First-principles data

| Compound | Symmetry | System | experiment | Method | Remark | Result |
|---|---|---|---|---|---|---|
| rhombohedral CrSiTe₃ | R3̄ | - | ordered moment 2.8 μB (rhombohedral van der Waals layered, single crystal, for Cr, 2 K, isothermal magnetization) | LDA | - | largest spin moment on one atom 2.843 μB |
| hexagonal VMo₂WTe₈ | P6̄m2 | - | - | vdW-DF2 | doubtful: the moment doesn't fit the electron count, so bands are partly filled on this k-mesh | largest spin moment on one atom 0.951 μB |
| rhombohedral HfSrO₃ | R3̄ | V_Sr⁰ center, 30-atom cell | - | r²SCAN | - | largest spin moment on one atom 0.272 μB |
| monoclinic OsCs₂O₂F₄ | C2/m | V_O⁰ center, 36-atom cell | - | GGA-PBEsol | doubtful: differences from other cells or methods may come from unequal k-meshes, smearings or other settings | largest spin moment on one atom 0.807 μB |
| tetragonal PrSF | P4/nmm | - | - | PBEsol+SOC | - | largest spin moment on one atom 1.861 μB; largest orbital moment on one atom, in size 1.372 μB |
| CaNi2O5 | Cmcm | - | - | HISS | not the ground state | largest spin moment on one atom 1.481 μB |
| cubic Pt₇Co | Fm3̄m | Ir_Co center, 1 in 4 | - | r²SCAN | - | largest spin moment on one atom 2.352 μB |
| Rb2MgMnF6 | Fm-3m | In substituting for Mg, 1 in 4 | - | r²SCAN+rVV10 | - | largest spin moment on one atom 4.452 μB |
| trigonal MnScCsBr₆ | P312 | (112̄0) slab, 13.6 Å film | - | GGA-PBEsol | - | largest spin moment on one atom 4.460 μB |
| Cu4O3 | I41/amd | - | ordered moment 0.46 μB (for Cu, on Cu²⁺, the only magnetic site, by neutron diffraction, on a natural single crystal) | HISS | - | largest spin moment on one atom 0.755 μB |
| tetragonal NiPtCoFe | I4̄m2 | (100) slab, 5.5 Å film | - | HSE | - | largest spin moment on one atom 3.439 μB |
| monoclinic Cr₃NaO₈ | C2/m | - | - | mTASK | - | largest spin moment on one atom 2.971 μB |